First-principles data

We ran PBE+D3(BJ) on w-BN (space group P63mc, hexagonal) (+3% uniaxial strain along [0001], other dimensions held) (remark: without LO-TO splitting) and found that its highest zone-center phonon is 1097 cm-1. Experimentally, unstrained BN (hexagonal, AA' stacking, P63/mmc) has a highest zone-centre phonon of 1366 cm⁻¹ (Raman spectroscopy).